{"formula": "MoW₂TaS₈", "sg": "P1", "xc": "PET-OMAD-S (machine-learned potential)", "remark": "doubtful: it includes the strain energy of another functional's geometry", "E_mix (ref. W₃MoS₈ and Ta₃MoS₈, both Cm) [meV atom⁻¹]": -14.79}
{"formula": "AlGa₄As₄Sb", "sg": "Imm2", "case": "(100) surface plane, 6.2 Å film", "xc": "DFT (PBE)", "CBM depth below vacuum [eV]": 4.7}
{"formula": "β-zirconium monosilicide", "sg": "Cmcm", "xc": "DFT (PBE)", "electronic DOS in a window of about ±0.2 eV centered on the Fermi energy [states/eV per atom]": 0.274}
{"formula": "ordered In₀.₂₅Ga₀.₇₅P", "sg": "R3m", "case": "neutral vacancy on the indium sublattice, 32-atom cell, from the pure elements", "xc": "RPBE+D3", "remark": "doubtful: it includes the strain energy of another functional's geometry", "defect formation energy [eV]": 3.0}
{"formula": "Au₃K₂", "sg": "Immm", "case": "(100) surface plane, 7.3 Å film", "xc": "r2SCAN meta-GGA", "remark": "doubtful", "electronic DOS in a window of about ±0.2 eV centered on the Fermi energy [states/eV per atom]": 0.340}
{"formula": "SnMg₂SiN₄", "sg": "I4̄", "xc": "DFT (PBEsol)", "computed minimum vertical band gap [eV]": 2.415}
{"formula": "TaNbW2O8", "sg": "Cmm2", "case": "(010) surface, 7.0 Å film", "xc": "DFT (PBEsol)", "mean distance to the closest neighbouring atom [Å]": 1.942, "film thickness t from the outermost nuclear positions [Å]": 6.918, "separation of the closest pair of atoms [Å]": 1.852}
{"formula": "WSSe", "sg": "R3m", "case": "ultrathin sheet, 2 layers", "xc": "PBE+D3(BJ)", "direction-averaged hole mass mh (harmonic mean) [m_e]": 0.983}
{"formula": "Mo5As4", "sg": "I4/m", "case": "neutral As vacancy, 27-atom cell", "xc": "r2SCAN meta-GGA", "average outward movement of the atoms coordinating the defect site [Å]": 0.025, "largest host-atom relaxation distance [Å]": 0.108}
{"formula": "Al₄CuRu", "sg": "R3̄m", "xc": "SevenNet-l3i5 (machine-learned potential)", "E_f [eV atom⁻¹]": -0.3}
{"formula": "ordered K₀.₅Rb₀.₅H", "sg": "P4/mmm", "xc": "DFT (PBEsol)", "ρ [g/cm³]": 2.176, "mean distance to the closest neighbouring atom [Å]": 2.890, "Rb–neighbour distance averaged over the 6 closest atoms [Å]": 2.890, "K–neighbour distance averaged over the 6 closest atoms [Å]": 2.890}
{"formula": "NbTiO₄", "sg": "Cmmm", "xc": "SevenNet-l3i5 (machine-learned potential)", "cell volume per atom [A^3/atom]": 11}
{"formula": "AlInPAs", "sg": "I212121", "xc": "r2SCAN meta-GGA", "remark": "doubtful: it includes the strain energy of another functional's geometry", "E_mix (ref. In₂PAs and Al₂PAs, both P4̄m2) [meV atom⁻¹]": 0.375}
{"formula": "ordered Zr₀.₂₅Ti₀.₇₅N", "sg": "R3̄m", "xc": "DFT (PBE)", "lattice parameter a [Å]": 3.068, "cell length c [Å]": 30.08, "ρ [g/cm³]": 5.909, "mean distance to the closest neighbouring atom [Å]": 2.154, "separation of the closest pair of atoms [Å]": 2.136}
{"formula": "In₃YN₄", "sg": "Pm3̄m", "case": "neutral vacancy on the nitrogen sublattice (next to 4 In and 2 Y), 32-atom cell", "xc": "DFT-LDA", "electronic DOS in a window of about ±0.4 eV centered on the Fermi energy [states/eV per atom]": 0.099}
{"formula": "WNbS₂Te₂", "case": "ultrathin sheet", "xc": "DFT (PBEsol)", "computed E_gap [eV]": 0.0}
{"formula": "ordered Hf₀.₆Ti₀.₄N", "sg": "R3̄m", "case": "neutral vacancy on the nitrogen sublattice (site 1 of 3), 40-atom cell", "xc": "DFT (PBE)", "average outward movement of the atoms coordinating the defect site [Å]": 0.057, "largest host-atom relaxation distance [Å]": 0.093}
{"formula": "chalcopyrite SnMgP₂", "xc": "DFT (PBE)", "highest phonon frequency at q = 0 for the cell used in the calculation [cm-1]": 349.5}
{"formula": "NbAs", "sg": "I41md", "case": "(110) surface, 4.9 Å film", "xc": "optB88-vdW", "remark": "doubtful: it includes the strain energy of another functional's geometry", "E_surf [J/m²]": 1.6}
{"formula": "AlGaSb2", "sg": "P-4m2", "xc": "DFT-LDA", "compression modulus [GPa]": 56}
{"formula": "WHfC", "sg": "P3m1", "case": "neutral oxygen interstitial, 27-atom cell, from the pure elements", "xc": "r2SCAN meta-GGA", "defect formation energy [eV]": -2.6}
{"formula": "bulk Janus 3R-MoSSe", "case": "ultrathin sheet, 3 layers", "xc": "HSE06@PBE", "computed minimum vertical band gap [eV]": 0.837}
{"formula": "MoB₄ (molybdenum tetraboride)", "sg": "Immm", "case": "(110) surface plane, 7.6 Å film", "xc": "rev-vdW-DF2", "work function Φ [eV]": 5.2}
{"formula": "B20 ruthenium monosilicide", "case": "(001) surface plane, 7.0 Å film", "xc": "SevenNet-0 (machine-learned potential)", "E_surf [J/m²]": 1.2}
{"formula": "β-Si3N4", "sg": "P63/m", "expt.": "Si3N4 (γ, spinel, Fd-3m): band gap = 5.05 eV (direct)", "xc": "PBE+D3(BJ)", "computed minimum vertical band gap [eV]": 4.522}
{"formula": "SnHfS₂Se₂", "sg": "Pm", "case": "ultrathin sheet, 1 layer", "xc": "PET-OMat-S+D3(BJ) (machine-learned potential)", "E_f [eV atom⁻¹]": -0.9}
{"formula": "orthorhombic ruthenium ditelluride", "expt.": "a = 5.292, b = 6.404, c = 4.012 Å (diffraction, on the paper's own axes); RuTe2 (pyrite, Pa-3): density = 9.066 g/cm³", "xc": "DFT (PBE)", "lattice parameter a [Å]": 5.330, "unit-cell parameter b [Å]": 6.449, "cell length c [Å]": 4.056, "ρ [g/cm³]": 8.487, "mean distance to the closest neighbouring atom [Å]": 2.642, "separation of the closest pair of atoms [Å]": 2.642}
{"formula": "TaAgS₃", "sg": "Cmcm", "expt.": "volume = 18.39 Å³/atom (diffraction)", "xc": "DFT (PBEsol)", "cell volume per atom [A^3/atom]": 18}
{"formula": "Al₂O₃ (alumina)", "case": "(100)-oriented film, about 12 Å thick, with Ga for the outermost Al", "xc": "DFT (PBEsol)", "ionization potential [eV]": 7.2}
{"formula": "Au (gold)", "sg": "Im3̄m", "case": "manganese at a substitutional site, 1 in 32", "xc": "r2SCAN meta-GGA", "electronic DOS in a window of about ±0.4 eV centered on the Fermi energy [states/eV per atom]": 0.407}
{"formula": "ordered AlP₀.₂As₀.₈", "sg": "Cm", "xc": "DFT (PBEsol)", "cell volume per atom [A^3/atom]": 22}
{"formula": "CsHClF", "sg": "Ima2", "case": "oxygen-on-chlorine substitution, 1 in 8", "xc": "DFT-LDA", "total magnetization of the cell [μ_B]": 1, "largest local spin magnetic moment μ_spin [μ_B]": 0.770}